Calculated properties

We ran mBJ on lithium zinc phosphide (LiZnP) (space group F4̄3m) (+2% biaxial strain in the (001) plane) (remark: doubtful: the result may have an error that comes from the set-up or the analysis) and found that its me* is 0.36 m0.
We ran PET-MAD-S 1.6 (machine-learned potential) on Pb1 Se5 Sn4 (space group I4/mmm) (+1.2% biaxial strain in the (001) plane) and found that its energy difference ΔE with respect to the unstrained lattice is 3.247 meV per atom and its mean in-plane stress σ∥ (positive = tensile) is 1.454 GPa.
When Hf2CS (space group P63/mmc) (on the lattice of Ti2CS) is calculated with DFT-PBE, the electronic density of states near the Fermi level (within about 0.2 eV) is 0.134 states/eV per atom.
When Si4 Ta1 W1 Zr2 (space group Pmmm) is calculated with DFT-PBE, the electronic density of states near the Fermi level (within about 0.2 eV) is 0.561 states/eV per atom.
When Ge2 Sb2 Se5 (space group Cm) (+1.6% biaxial strain in the (010) plane) is calculated with DFT-r2SCAN, the longest Ge bond length in the first coordination shell is 3.399 Å and the out-of-plane strain normal to (010) is -0.107 %.
We ran HSE06@PBE on ordered Sn₀.₅Si₀.₅O₂ (space group P2) (+2.4% biaxial strain in the (100) plane, other dimensions held) and found that its theoretical smallest valence-to-conduction band gap at the same k-point is 3.937 eV.
When Ge1 S4 Sb1 Sc1 (space group I4̄m2) is calculated with MACE-MPA-0 (machine-learned potential), the heat of formation is -0.73 eV/atom.
When Ca2 N2 Zn1 (space group I4/mmm) (+2.4% uniaxial strain along [110], other dimensions held) is calculated with DFT-PBE, the energy difference ΔE with respect to the unstrained lattice is 3.641 meV per atom and the uniaxial normal stress (compression negative) is 2.864 GPa.
We ran DFT-PBEsol on lithium manganese(III,IV) oxide (LiMn₂O₄) (space group Imma) (remark: not the ground state) and found that its electronic density of states near the Fermi level (within about 0.4 eV) is 0.444 states/eV per atom, its spin polarisation near the Fermi level is 48.38 % and its maximum site-projected spin moment is 2.782 μ_B.
Measurements on Mg2Ge (Fm-3m) find a formation enthalpy of -115 kJ/mol (CaF2 type (C1), 298 K). When antifluorite dimagnesium germanide (space group Fm3̄m) is calculated with DFT (LDA), the heat of formation is -0.31 eV/atom.
When Sc4InBN6 (space group P3m1) is calculated with DFT-r2SCAN, the theoretical bandgap energy is 1.11 eV.
When S1 Se1 Te1 Zn3 (space group P3m1) is calculated with Stillinger-Weber (force field) (remark: without LO-TO splitting), the highest phonon wavenumber at q = 0 (without LO–TO splitting) is 422 cm-1.
When Ce1 Ge2 Lu1 Mg1 (space group Cmmm) is calculated with DFT-r2SCAN, the electronic density of states near the Fermi level (within about 0.2 eV) is 0.814 states/eV per atom, the spin polarisation near the Fermi level is 63.41 % and the maximum site-projected spin moment is 0.753 μ_B.
We ran DFT-PBEsol on Ge2Bi2Te5 (space group Cm) (+2% biaxial strain in the (010) plane) and found that its average volume per atom is 32.5 Å^3/atom.
We ran PET-OMat-S (machine-learned potential) on ordered Zr₀.₂₅Ti₀.₇₅Si (space group Pm) (remark: without LO-TO splitting) and found that its highest phonon wavenumber at q = 0 (without LO–TO splitting) is 427 cm-1.
We ran rigid-ion Morse (force field) on Fe1 O3 Sc1 (space group R32) (at 4 GPa) and found that its average volume per atom is 10.6 Å^3/atom.
When Cu2 Se2 Tl1 (space group I4/mmm) (on the lattice of Cu2TlTe2) is calculated with DFT-PBEsol, the electronic density of states near the Fermi level (within about 0.2 eV) is 0.447 states/eV per atom.
As measured, InN (Fm-3m) has a bulk modulus of 170 GPa. We ran PET-OMAD-S (machine-learned potential) on B1 indium mononitride and found that its bulk modulus is 172 GPa.
When As1 Cd2 I1 (space group R3m) is calculated with DFT-PBEsol, the average volume per atom is 32.6 Å^3/atom.
When Nb4 Ru7 Ta3 (space group P4mm) (+1.5% biaxial strain in the (001) plane) is calculated with DFT-PBE, the electronic density of states near the Fermi level (within about 0.4 eV) is 0.980 states/eV per atom and the mean in-plane stress σ∥ (positive = tensile) is 3.642 GPa.
Experiment gives unstrained GeSe (Pnma) a band gap of 1.2 eV (optical). We ran GW (G₀W₀@PBEsol) on orthorhombic germanium(II) selenide (-3% uniaxial strain along [001]) and found that its theoretical bandgap energy is 0.65 eV.
We ran DFT-PBEsol on Hf2 O9 Pb3 Sn1 (space group P4/mmm) (on the lattice of Pb3SnTi2O9) and found that its ⟨dNN⟩ is 2.144 Å and its mean Hf-site bond distance (CN = 6) is 1.991 Å.
When Sr2TiRuO6 (space group P4/mbm) is calculated with DFT-PBE, the average volume per atom is 12.3 Å^3/atom.
When a sheet of GaN is calculated with DFT-PBE, the softest optical mode frequency at q = 0 (negative if unstable) is 287.8 cm-1.